Computed values

With SevenNet-0+D3(BJ) (machine-learned potential), we obtain for tetragonal Al2AuCuSe4 (I-4, #82) (at a pressure of 2 GPa) a volume of 22 Å³/atom. Calculations on monoclinic Fe2Te3O12 (P2_1/c, #14) with HSE06 hybrid DFT (remark: not the ground state) yield a magnetic moment of 0.6 μB/atom. Calculations on tetragonal nickel tantalate (P4_2/mnm, #136) with LDA+U yield a largest spin moment on one atom of 1.774 μB. As measured, NiTa2O6 (P42/mnm) has an ordered moment of 1.93 μB (tri-rutile, for Ni, 2 K, neutron powder diffraction). Calculations on cubic gallium (Im-3m, #229) with MACE-MPA-0 (machine-learned potential) yield a volume of 19 Å³/atom. In experiments on Ga (Cmcm), the volume is 18.63 Å³/atom (220 K, diffraction). Calculations on SbGaO2Se (P4mm) (-1.5% biaxial strain in the (001) plane) with DFT (PBEsol) yield a volume of 16 Å³/atom. With DFT-LDA, we obtain for Sc4RuCo (P4/mmm) (remark: doubtful: it includes the strain energy of another functional's geometry) a formation energy of -0.3 eV/atom. Calculations on orthorhombic PdPtFeMn (Imm2, #44) (cell parameters taken from MnFePtNi) with MS-PBEl yield a density of states within about 0.4 eV of the Fermi level of 0.840 states/eV per atom and a largest spin moment on one atom of 3.341 μB. With WC, we obtain for orthorhombic bismuth niobate (Cmc2_1, #36) (remark: doubtful: it includes the strain energy of another functional's geometry) a formation energy of -2.2 eV/atom. Calculations on orthorhombic Sc2S2Te (Immm, #71) ((001) biaxial strain, ε = +1.5%) with PET-MAD-S 1.6 (machine-learned potential) yield an energy relative to the unstrained cell of 4.967 meV/atom and a mean in-plane stress, positive in tension of 2.083 GPa. With DFT (PBEsol), we obtain for cubic VNa3Te4 (I-43m, #217) a volume of 29 Å³/atom. With HLE17, we obtain for orthorhombic AlGaNSb (Pmn2_1, #31) (remark: doubtful: the cell's symmetry or starting geometry may have kept it from a lower structure) a reflectance at 589 nm of 48.03 %, a refractive index at 589 nm of 1.643, an extinction coefficient at 589 nm of 2.379, a refractive index at 193 nm of 1.336 and an extinction coefficient at 193 nm of 1.833. With HSE06+D3(BJ), we obtain for monoclinic copper(III) fluoride (C2/m, #12) (applied [010]–[001] shear of +1.5%) a largest spin moment on one atom of 1.185 μB. Calculations on Rb3RhH6 (Fm-3m) with PET-OMat-S (machine-learned potential) yield a volume of 17 Å³/atom. With HISS, we obtain for La4Al2O (I4/mmm) (+1.2% shear strain between [110] and [001]) a density of states within about 0.2 eV of the Fermi level of 0.458 states/eV per atom, an energy relative to the unstrained cell of 0.270 meV/atom and a shear stress of 0.241 GPa. Calculations on tetragonal SnAuCo (I4/mmm, #139) (at a pressure of 12 GPa) with DFT (PBEsol) yield a calculated band gap of 0.0 eV. Calculations on ZrTe2 (P63/mmc) with HSE06+D3(BJ) yield a calculated band gap of 0.0 eV. With SevenNet-l3i5 (machine-learned potential), we obtain for BaMg2LaCo (P4/mmm) a formation energy of 0.0 eV/atom. Calculations on rhombohedral ordered Cd0.6Hg0.4S0.2Te0.8 (R3m, #160) with DFT (PBEsol) yield a volume of 32 Å³/atom. Calculations on monoclinic GaNbHfC (Pm, #6) with PET-MAD-S 1.6 (machine-learned potential) yield a lowest optical phonon at the zone centre (negative if imaginary) of 84.99 cm⁻¹. With HSE06+D3, we obtain for triclinic CH3F2NOS (P-1, #2) ((100) biaxial strain, ε = +1%) a longest distance from N to its first shell of neighbours of 1.456 Å and a strain normal to the (100) plane of -0.692 %. Calculations on cubic Fe2CoSi (Fm-3m, #225) with DFT (PBEsol) yield a largest spin moment on one atom of 1.667 μB. Calculations on tetragonal ordered Cd0.6Zn0.4S (I-4m2, #119) with DFT-LDA yield a volume of 22 Å³/atom. Calculations on tetragonal CuPtCr2 (P4/mmm, #123) with PET-OMat-S (machine-learned potential) yield a formation energy of 0.1 eV/atom. With r2SCAN meta-GGA, we obtain for orthorhombic Al5Co6Ti (Cmmm, #65) a formation energy of -0.5 eV/atom.